DFT results

HSEsol run on TaGeW2Si2 (space group Amm2), at 5 GPa finished: atomic volume = 14.4 Å³/atom
PBEsol+DMFT run on Co6AlGa (space group P4/mmm) finished: maximum dynamically screened moment of a d shell in the paramagnetic state = 0.866 μ_B, largest equal-time local magnetic moment of any d shell = 1.607 μ_B, m*/m_band = 2.036
HSE06 hybrid DFT run on Cd2Zn8Se3STe6 (space group Pm) finished: calculated E_gap = 1.02 eV
BEEF-vdW run on Rh4AuMg3 (space group I4/mmm) (remark: doubtful: it includes the strain energy of another functional's geometry) finished: energy relative to the P4/mmm ordering = -21.50 meV per atom
DFT (PBEsol) run on Li3VO4 (space group I-43m) finished: bulk modulus = 97 GPa
DFT (PBEsol) run on Mg2OS (space group I-42d) finished: average electron effective mass = 0.26 m_0
HSE06 hybrid DFT run on Y6IrS12 (space group R-3) finished: net spin moment = 0.16 μB/atom
SevenNet-0 (machine-learned potential) run on LaZn3Al (space group I4mm), at 2 GPa finished: atomic volume = 19.7 Å³/atom
r2SCAN+D3(BJ) run on Mo3TiS7Te (space group Pm) finished: mean Ti-site bond distance (CN = 6) = 2.426 Å
DFT (PBEsol) run on La2Cu2Au3 (space group C2/m), at 3 GPa finished: electronic density of states near the Fermi level (within about 0.2 eV) = 0.593 states/eV per atom
DFT (PBEsol) run on YZn2O6 (space group P-31m) (remark: doubtful: two programs disagree under PBEsol) finished: power reflection coefficient at 589 nm = 59.39 %, refractive index at a wavelength of 589 nm = 1.277, refractive index at a wavelength of 193 nm = 1.829
DFT (PBEsol) run on La2S2Te (space group I4/mmm) finished: atomic volume = 29.0 Å³/atom
r2SCAN meta-GGA run on Mg2Zn3S2Se3 (space group Imm2) finished: arithmetic mean of the Voigt and Reuss shear moduli = 25.17 GPa, Hill Young's modulus EH = 66.61 GPa, νH = 0.323, longitudinal sound velocity vl (polycrystalline) = 4.914 km s⁻¹, speed of sound (shear waves, polycrystal) = 2.512 km s⁻¹
PET-OMat-S (machine-learned potential) run on double perovskite Sr2YTaO6 finished: atomic volume = 14.4 Å³/atom [expt.: volume 14.04 Å³/atom (293 K, diffraction)]
BEEF-vdW run on Ni3CuIn2 (space group P3m1) (remark: doubtful: it includes the strain energy of another functional's geometry) finished: heat of formation = 0.27 eV/atom
r2SCAN+rVV10 run on D1a MoNi4 finished: heat of formation = -0.04 eV/atom
r2SCAN+rVV10 run on MnGa2Al6 (space group P-62m), +1% uniaxial strain along [0001] finished: atomic volume = 15.4 Å³/atom
TPSS run on SrGeZnSb2 (space group Cmc21) finished: electronic density of states near the Fermi level (within about 0.2 eV) = 0.092 states/eV per atom
DFT (PBEsol) run on MnTiSb2 (space group P-3m1) (remark: without LO-TO splitting) finished: highest optical phonon frequency at Γ = 247 1/cm
HSE06 hybrid DFT run on NbW5Mo2 (space group P42/mmc) (remark: doubtful: it includes the strain energy of another functional's geometry) finished: heat of formation = -0.04 eV/atom
PBEsol+SOC run on Co3Cu3Sn2 (space group Pmmm) finished: calculated E_gap = 0.00 eV
HSE06+D3(BJ) run on AgS2TaO7 (space group Cmcm), +0.8% biaxial strain in the (100) plane finished: calculated E_gap = 3.62 eV
vdW-DF-cx run on Rh4AuCd3 (space group P4/mmm), on the lattice of Rh4AuIn3 finished: electronic density of states near the Fermi level (within about 0.2 eV) = 1.313 states/eV per atom
mBEEF run on Zr5NbSi4 (space group P4/m) finished: calculated E_gap = 0.00 eV